{"formula": "ZrPO3N", "sg": "Cc, no. 9", "xc": "r²SCAN+D4", "theoretical energy gap [eV]": 3.57}
{"formula": "ordered AuBr0.5Cl0.5", "sg": "Pmma, no. 51", "case": "gap: HSE06, wavelength: 589, thickness: 500", "xc": "r²SCAN+rVV10", "theoretical Kane energy parameter of the lowest vertical band-to-band transition [eV]": 0.03}
{"formula": "BeV2O6 (beryllium vanadium oxide)", "sg": "C2, no. 5", "xc": "DD-r²SCANH", "theoretical energy gap [eV]": 5.18}
{"formula": "NaTcO4", "sg": "P4/nbm", "xc": "r2SCAN", "density ρ [g/cc]": 3.10, "energy above the lowest-energy combination of other phases [meV/atom]": 128, "crystal binding energy relative to isolated atoms [eV per atom]": 4.77}
{"formula": "Th2N2ClF", "sg": "P4/nmm, no. 129", "xc": "HSE06", "theoretical lowest direct bandgap [eV]": 4.27}
{"formula": "Tl4GeO4", "sg": "I41/a, no. 88", "xc": "r2SCAN", "net magnetic moment μ [μB per atom]": 0.00}
{"formula": "HgZn2(PO4)2", "sg": "P-1, no. 2", "xc": "r2SCAN", "net magnetic moment μ [μB per atom]": 0.00}
{"formula": "wurtzite AlSb", "xc": "HSE06", "formation energy per atom [eV per atom]": -0.28, "experiment": "AlSb (F-43m): formation enthalpy -50.4 kJ/mol, or -0.261 eV per atom"}